Simulation summary

According to r²SCAN, ordered Rb₂Zr₀.₅Ti₀.₅Sb₂ (I222, #23) has a mean atomic volume of 42.5 Å3/atom.

According to rMS-RPBEl, ordered ZnS₀.₂₅Te₀.₇₅ (R3m, #160) has a mean atomic volume of 26.8 Å3/atom.

At the r²SCAN level, Al₂Te₃ (R3̄c, #167) shows a mean atomic volume of 27.0 Å3/atom.

At the PBEsol level, Ti8NiCd3 (P4/mmm) shows a mean atomic volume of 16.8 Å3/atom.

At the rev-vdW-DF2 level, HfS₂Se₂Te₂W₂ (P3m1, #156) shows a mean atomic volume of 22.3 Å3/atom.

According to r²SCAN, C₂CaFe₂ (I4/mmm, #139) (pressure: 6 GPa) has a mean atomic volume of 11.3 Å3/atom.

According to r²SCAN, HfZrAg8 (C2/m) has a mean atomic volume of 18.0 Å3/atom.

When unstrained NbSe2 (P-6m2) is measured, the volume is 22.24 Å³/atom (diffraction). At the GFN1-xTB (tight binding) level, 1T-NbSe2 (P-3m1) (+1.2% uniaxial strain along [11-20]) shows a mean atomic volume of 17.4 Å3/atom.